DFT results

At the DFT-PBE level, Cs2Au2Br5I (Fmm2) shows a CBM effective mass of 0.21 m_0.

At the PBE+D3(BJ) level, alpha-LiAlO2 (external pressure of 12 GPa) shows a theoretical minimum direct band gap of 7.040 eV.

According to DFT-PBE, BaPbSr2Hf4O12 (I4/mmm) (under biaxial strain of +1% in the (001) plane) (remark: doubtful) has a hole conductivity effective mass (directional harmonic mean) of 1.455 m_0.

At the DFT-PBE level, a 2D form of GaSbSe3 (+3% equibiaxial in-plane strain) shows a mean distance to the closest neighbouring atom of 2.727 Å, a z_max − z_min of the atomic positions of 8.087 Å, a shortest bond length from Se to its first coordination sphere of 2.655 Å and a distance from selenium to the furthest atom in its first coordination sphere of 2.959 Å.

According to DFT-PBE, ScZrVMn (Pmmm) (under +6.75% shear between [100] and [010]) (remark: not the ground state) has a magnetic moment of 1.20 μB/atom.

At the DFT-PBEsol level, PbSnO3 (P4mm) (remark: doubtful) shows a cell parameter along the c axis of 4.123 Å.

At the HSE06@PBE level, MgSbF5 (P2_1/c) (under biaxial strain of +0.8% in the (010) plane) shows a theoretical minimum direct band gap of 5.596 eV.

At the vdW-DF-C09 level, Cs2SiCl2F4 (I4/mmm) (under biaxial strain of -0.5% in the (110) plane) shows a V/N of 20.2 Å³ per atom.

At the DFT-PBE level, a 2D form of Ge5SiP6 shows a hole conductivity effective mass (directional harmonic mean) of 0.385 m_0.

At the GW (G0W0 from PBEsol) level, CdZn3F8 (C2/m) shows a theoretical minimum direct band gap of 6.483 eV.

At the DFT-PBEsol level, CaCuP (P6_3/mmc) (under biaxial strain of +0.5% in the (0001) plane) (remark: doubtful: the cell may not be fully relaxed) shows a V/N of 17.9 Å³ per atom.

At the MACE-MPA-0 (machine-learned potential) level, Ti2RuAl (P4/mmm) shows an enthalpy of formation of -0.51 eV per atom.

According to PBE+D3, Mg2CdZn2O5 (R3m) (remark: doubtful: it includes the strain energy of another functional's geometry) has an enthalpy of formation of -1.80 eV per atom.

According to DFT-PBEsol, TaTi3Si4 (Pmmm) has a calculated density of 6.246 g/cm3, a mean distance to the closest neighbouring atom of 2.582 Å, a unit-cell parameter a of 3.553 Å, a b-axis length of 4.336 Å, a cell parameter along the c axis of 7.540 Å and an average nearest-neighbor distance at the 12-coordinate Ta site of 2.766 Å.

In the lab, BN (F-43m) shows a volume of 5.91 Å³/atom (diffraction). According to DFT (LDA), BN (Fmm2) has a V/N of 8.5 Å³ per atom.

At the MACE-MPA-0+D3(BJ) (machine-learned potential) level, zinc-blende GaSb (F-43m) (under biaxial strain of +1.6% in the (110) plane) shows a V/N of 29.3 Å³ per atom.

According to rev-vdW-DF2, ordered MoS0.25Te1.75 (P3m1) has an enthalpy of formation of -0.32 eV per atom.

At the PBEsol+D3 level, Ga4Te2SeS (P3m1) shows a CBM effective mass of 0.14 m_0.

At the DFT-PBE level, YIn2GaO6 (R3) shows a Debye temperature derived from elastic moduli of 432.4 K.

According to DFT-PBEsol, Cu2ZnSnO4 (P-3m1) (under biaxial strain of -1.6% in the (0001) plane) has a unit-cell parameter a of 3.195 Å, a cell parameter along the c axis of 11.57 Å, a calculated density of 6.089 g/cm3, a mean distance to the closest neighbouring atom of 1.885 Å, a shortest bond length from O to its first coordination sphere of 1.764 Å and a distance from oxygen to the furthest atom in its first coordination sphere of 1.880 Å.

According to SevenNet-l3i5+D3(BJ) (machine-learned potential), MgSn3O4 (Cm) (remark: doubtful: it relaxed to a cell whose proportions differ from the given one's by over 8%; without LO-TO splitting) has a maximum zone-center phonon frequency (no LO-TO splitting) of 467 cm⁻¹.

At the PW91 level, Co4B3 (C2/c) (remark: doubtful: it includes the strain energy of another functional's geometry) shows an enthalpy of formation of -0.28 eV per atom.

At the PBE+U level, Na2Ni4Zn2O7 (P4_2nm) shows an enthalpy of formation of -1.31 eV per atom.

According to DFT-PBE, ordered GeS0.4Se0.6 (R-3m) (using the Sn5S2Se3 cell parameters) has a theoretical E_gap of 0.49 eV.

At the GLLB-SC level, ZrSi2O6 (C222) (using the GeSi2O6 cell parameters) shows a theoretical E_gap of 8.24 eV.

At the DFT-PBEsol level, In4GaAlAs6 (P3m1) shows a V/N of 26.3 Å³ per atom.

At the PBE+D3 level, stannite Cu2CdSnS4 (I-42m) (+2.4% biaxial strain in the (001) plane) shows an E_strain of 5.396 meV atom⁻¹ and a mean in-plane normal stress in the tension-positive convention of 1.673 GPa.

At the DFT (LDA) level, CoCuAl2 (P4/mmm) shows a V/N of 11.7 Å³ per atom.

Experiment gives KO3Cl (P21/m) a formation enthalpy of -93.5 kcal/mol (298 K). According to DFT-PBEsol, monoclinic KO3Cl has an enthalpy of formation of -0.85 eV per atom.

According to DFT-r2SCAN, ordered PTe0.5Se0.5 (R-3m) has a density of electronic states g(E) within roughly 0.2 eV on either side of the Fermi level of 0.441 states/eV per atom.

Experimentally, unstrained MgTe (β, wurtzite, P63mc) has a band gap of 3.49 eV (direct). According to rSCAN, wurtzite MgTe (P63mc) (-0.75% biaxial strain in the (0001) plane) has a theoretical minimum direct band gap of 3.008 eV.

According to DFT-PBEsol, Ba3Nb2SnO9 (P4/mmm) has a calculated density of 6.939 g/cm3, a mean distance to the closest neighbouring atom of 2.208 Å, a unit-cell parameter a of 4.084 Å, a cell parameter along the c axis of 12.35 Å and an average nearest-neighbor distance at the 6-coordinate Nb site of 2.041 Å.